{"formula": "RhIrMoV", "sg": "Pmmm, No. 47", "xc": "r²SCAN+SOC", "density of states N(E) averaged over approximately EF ± 0.2 eV [states/eV per atom]": 0.813, "⟨vF⟩ [10⁵ m/s]": 5.107}
{"formula": "Pb3Zn2SeSTe3", "sg": "Cm", "xc": "r²SCAN+rVV10", "volume per atom [A^3/atom]": 30.9}
{"formula": "LiBa2CuAs2", "sg": "P-6m2", "xc": "MVS", "me* [m_e]": 0.63}
{"formula": "VTa2CN2", "sg": "Pm, No. 6", "xc": "GGA-PBEsol", "longitudinal wave speed cL in a polycrystal [km s⁻¹]": 6.573, "S-wave velocity of the polycrystalline material [km s⁻¹]": 3.694, "θD^el [K]": 555.5}
{"formula": "alpha-germanium telluride", "sg": "R3m, No. 160", "case": "at 1.5 GPa", "experiment": "GeTe (Fm-3m) at ambient pressure: volume 27.27 Å³/atom (diffraction)", "xc": "mBEEF", "volume per atom [A^3/atom]": 25.6}
{"formula": "MgRb2GeO4", "sg": "I-4, No. 82", "xc": "r²SCAN", "⟨ε∞⟩": 2.750, "mean long-wavelength refractive index": 1.658, "ne − no": -0.013}
{"formula": "Pd2La2PSbO2", "sg": "P4mm, No. 99", "case": "on the lattice of La2Pd2PAsO2", "xc": "optPBE-vdW", "density of states N(E) averaged over approximately EF ± 0.2 eV [states/eV per atom]": 0.429}
{"formula": "ZnCuY2As2O2", "sg": "P-4m2, No. 115", "case": "+0.8% biaxial strain in the (110) plane", "xc": "HSE", "remark": "without LO-TO splitting", "highest Γ-point phonon frequency [1/cm]": 537}
{"formula": "Sc2MgC2", "sg": "P-3m1, No. 164", "xc": "PET-OMat-S (machine-learned potential)", "volume per atom [A^3/atom]": 13.5}
{"formula": "Li2TlAlSe4", "sg": "I-4", "case": "-1% biaxial strain in the (001) plane", "xc": "GGA-PBEsol", "volume per atom [A^3/atom]": 24.6}
{"formula": "GaAl2N2P", "sg": "Cm", "case": "+2.4% biaxial strain in the (100) plane", "xc": "HSE", "theoretical minimum direct band gap [eV]": 1.232}
{"formula": "Ta3AlC2", "sg": "P63/mmc", "case": "+0.5% uniaxial strain along [0001]", "experiment": "unstrained Ta3AlC2 (P63/mmc): volume 13.18 Å³/atom (293 K, diffraction)", "xc": "r²SCAN", "volume per atom [A^3/atom]": 13.2}
{"formula": "CaMg2N2", "sg": "P-3m1", "case": "-2.25% uniaxial strain along [0001], other dimensions held", "experiment": "unstrained CaMg2N2 (trigonal P-3m1): band gap 3.2 eV (powder, 300 K, diffuse reflectance)", "xc": "HSE", "theoretical minimum direct band gap [eV]": 3.425}
{"formula": "ZrTaTi2N4", "sg": "I4/mmm, No. 139", "xc": "HSE", "theoretical bandgap energy [eV]": 0.00}
{"formula": "Al3In4N7", "sg": "R3m, No. 160", "xc": "PET-MAD-S 1.6 (machine-learned potential)", "min. optical phonon freq. at Γ (imag. as negative) [1/cm]": 48.29}
{"formula": "CaCsAs", "sg": "P4/nmm, No. 129", "xc": "GGA-PBEsol", "arithmetic mean of the Voigt and Reuss shear moduli [GPa]": 11.48, "Hill-averaged Young's modulus [GPa]": 29.32, "elastic constant C11 [GPa]": 45.40, "elastic constant C12 [GPa]": 7.25, "elastic constant C13 [GPa]": 14.47}